Simulation summary

MgHgSi2P4 (I-4) / G0W0 from r2SCAN / G0W0 onset of fast impact ionisation for electrons: 4.91 eV / calculated G0W0 quasiparticle gap used in the ionisation rate calculation: 2.32 eV / onset of fast hole impact ionization (II) in one-shot GW: 4.2 eV / G0W0 electron lifetime at 15 eV above the CBM: 0.48 fs
RhSbAs (P2₁/c) / G0W0 from r2SCAN / G0W0 onset of fast impact ionisation for electrons: 3.48 eV / calculated G0W0 quasiparticle gap used in the ionisation rate calculation: 0.77 eV / onset of fast hole impact ionization (II) in one-shot GW: 3.4 eV / G0W0 electron lifetime at 15 eV above the CBM: 0.62 fs; vs experimental value: band gap 0.4 eV (ceramic, 300 to 500 K, thermal gap, approximate, resistivity vs temperature)
InAlTe₃ (Cc) / G0W0 from r2SCAN / G0W0 onset of fast impact ionisation for electrons: 5.43 eV / calculated G0W0 quasiparticle gap used in the ionisation rate calculation: 1.94 eV / onset of fast hole impact ionization (II) in one-shot GW: 4.1 eV / G0W0 electron lifetime at 15 eV above the CBM: 0.52 fs
ZrNbO₄F (Pmma) / G0W0 from r2SCAN / G0W0 onset of fast impact ionisation for electrons: 8.4 eV / calculated G0W0 quasiparticle gap used in the ionisation rate calculation: 3.31 eV / onset of fast hole impact ionization (II) in one-shot GW: 16.3 eV / G0W0 electron lifetime at 15 eV above the CBM: 1.27 fs
K₂SbAs (P2₁/c) / G0W0 from r2SCAN / G0W0 onset of fast impact ionisation for electrons: 3.93 eV / onset of fast hole impact ionization (II) in one-shot GW: 2.9 eV / G0W0 electron lifetime at 15 eV above the CBM: 0.42 fs / calculated G0W0 quasiparticle gap used in the ionisation rate calculation: 1.56 eV
zircon-type ScVO₄ (I4₁/amd) / G0W0 from r2SCAN / G0W0 onset of fast impact ionisation for electrons: 8.84 eV / calculated G0W0 quasiparticle gap used in the ionisation rate calculation: 4.79 eV / onset of fast hole impact ionization (II) in one-shot GW: 17.0 eV / G0W0 electron lifetime at 15 eV above the CBM: 0.90 fs; vs experimental value: optical gap 3.49 eV (77 K, lowest band of the luminescence excitation spectrum)
Ba2HfO4 (I4/mmm) / G0W0 from r2SCAN / G0W0 onset of fast impact ionisation for electrons: 9.21 eV / calculated G0W0 quasiparticle gap used in the ionisation rate calculation: 5.33 eV / onset of fast hole impact ionization (II) in one-shot GW: 10.5 eV / G0W0 electron lifetime at 15 eV above the CBM: 1.17 fs
ReP₃ (Pnma) / G0W0 from r2SCAN / G0W0 onset of fast impact ionisation for electrons: 3.71 eV / calculated G0W0 quasiparticle gap used in the ionisation rate calculation: 0.38 eV / onset of fast hole impact ionization (II) in one-shot GW: 3.4 eV / G0W0 electron lifetime at 15 eV above the CBM: 0.55 fs
anti-K2NiF4-type Sr₄P₂O / G0W0 from r2SCAN / G0W0 onset of fast impact ionisation for electrons: 5.78 eV / calculated G0W0 quasiparticle gap used in the ionisation rate calculation: 2.42 eV / onset of fast hole impact ionization (II) in one-shot GW: 8.3 eV / G0W0 electron lifetime at 15 eV above the CBM: 0.42 fs
RaAs₈ (P1̄) / G0W0 from r2SCAN / G0W0 onset of fast impact ionisation for electrons: 3.97 eV / calculated G0W0 quasiparticle gap used in the ionisation rate calculation: 1.17 eV / onset of fast hole impact ionization (II) in one-shot GW: 3.7 eV / G0W0 electron lifetime at 15 eV above the CBM: 0.48 fs
In₂Te₃ (Imm2) / G0W0 from r2SCAN / G0W0 onset of fast impact ionisation for electrons: 4.91 eV / calculated G0W0 quasiparticle gap used in the ionisation rate calculation: 1.13 eV / onset of fast hole impact ionization (II) in one-shot GW: 4.4 eV / G0W0 electron lifetime at 15 eV above the CBM: 0.51 fs; vs experimental value: In2Te3 (sphalerite, high-temperature, F-43m): band gap 1.0 eV (298 K, approximate)
Mg₃SeS₂ (P3̄m1) / G0W0 from r2SCAN / G0W0 onset of fast impact ionisation for electrons: 9.05 eV / calculated G0W0 quasiparticle gap used in the ionisation rate calculation: 3.93 eV / onset of fast hole impact ionization (II) in one-shot GW: 12.1 eV / G0W0 electron lifetime at 15 eV above the CBM: 0.74 fs
Ba₂TiOF₆ (Cc) / G0W0 from r2SCAN / G0W0 onset of fast impact ionisation for electrons: 12.01 eV / calculated G0W0 quasiparticle gap used in the ionisation rate calculation: 6.95 eV / onset of fast hole impact ionization (II) in one-shot GW: 15.7 eV / G0W0 electron lifetime at 15 eV above the CBM: 3.20 fs
BaSrNBr (R3m) / G0W0 from r2SCAN / G0W0 onset of fast impact ionisation for electrons: 5.44 eV / calculated G0W0 quasiparticle gap used in the ionisation rate calculation: 2.86 eV / onset of fast hole impact ionization (II) in one-shot GW: 10.5 eV / G0W0 electron lifetime at 15 eV above the CBM: 0.64 fs
ZrSnF₆ (Cmme) / G0W0 from r2SCAN / G0W0 onset of fast impact ionisation for electrons: 8.73 eV / calculated G0W0 quasiparticle gap used in the ionisation rate calculation: 7.02 eV / onset of fast hole impact ionization (II) in one-shot GW: 20.2 eV / G0W0 electron lifetime at 15 eV above the CBM: 1.52 fs
TiSnO4 (Cmmm) / G0W0 from r2SCAN / G0W0 onset of fast impact ionisation for electrons: 8 eV / calculated G0W0 quasiparticle gap used in the ionisation rate calculation: 3.70 eV / onset of fast hole impact ionization (II) in one-shot GW: 6.1 eV / G0W0 electron lifetime at 15 eV above the CBM: 1.16 fs
InI (Cmcm) / G0W0 from r2SCAN / G0W0 onset of fast impact ionisation for electrons: 4.93 eV / calculated G0W0 quasiparticle gap used in the ionisation rate calculation: 1.92 eV / onset of fast hole impact ionization (II) in one-shot GW: 4.6 eV / G0W0 electron lifetime at 15 eV above the CBM: 0.49 fs
AsTeSe2 (P1) / G0W0 from r2SCAN / G0W0 onset of fast impact ionisation for electrons: 4.93 eV / calculated G0W0 quasiparticle gap used in the ionisation rate calculation: 3.21 eV / G0W0 electron lifetime at 15 eV above the CBM: 0.57 fs
MoTeSe (P3̄m1) / G0W0 from r2SCAN / G0W0 onset of fast impact ionisation for electrons: 3.04 eV / calculated G0W0 quasiparticle gap used in the ionisation rate calculation: 0.86 eV / onset of fast hole impact ionization (II) in one-shot GW: 3.6 eV / G0W0 electron lifetime at 15 eV above the CBM: 0.51 fs
wurtzite InP / G0W0 from r2SCAN / G0W0 onset of fast impact ionisation for electrons: 5.74 eV / calculated G0W0 quasiparticle gap used in the ionisation rate calculation: 1.48 eV / onset of fast hole impact ionization (II) in one-shot GW: 4.6 eV / G0W0 electron lifetime at 15 eV above the CBM: 0.48 fs; vs experimental value: InP (P63mc): band gap 1.42 eV (nanostructure, 300 K, photoluminescence)
Mo₂TeSe₃ (P3m1) / G0W0 from r2SCAN / G0W0 onset of fast impact ionisation for electrons: 3.34 eV / calculated G0W0 quasiparticle gap used in the ionisation rate calculation: 1.05 eV / onset of fast hole impact ionization (II) in one-shot GW: 3.6 eV / G0W0 electron lifetime at 15 eV above the CBM: 0.52 fs; vs experimental value: Mo2TeSe3 (alloy, P63/mmc): optical gap 1.42 eV (1 layer, photoluminescence peak)
MgPo (F4̄3m) / G0W0 from r2SCAN / G0W0 onset of fast impact ionisation for electrons: 7.05 eV / calculated G0W0 quasiparticle gap used in the ionisation rate calculation: 2.51 eV / onset of fast hole impact ionization (II) in one-shot GW: 11.8 eV / G0W0 electron lifetime at 15 eV above the CBM: 0.53 fs
Ba₇W₄O₁₉ (C2/m) / G0W0 from r2SCAN / G0W0 onset of fast impact ionisation for electrons: 9.68 eV / calculated G0W0 quasiparticle gap used in the ionisation rate calculation: 4.75 eV / onset of fast hole impact ionization (II) in one-shot GW: 9.9 eV / G0W0 electron lifetime at 15 eV above the CBM: 1.40 fs
K₂MgSnTe₄ (I4̄2m) / G0W0 from r2SCAN / G0W0 onset of fast impact ionisation for electrons: 7.22 eV / calculated G0W0 quasiparticle gap used in the ionisation rate calculation: 2.32 eV / onset of fast hole impact ionization (II) in one-shot GW: 6.2 eV / G0W0 electron lifetime at 15 eV above the CBM: 0.58 fs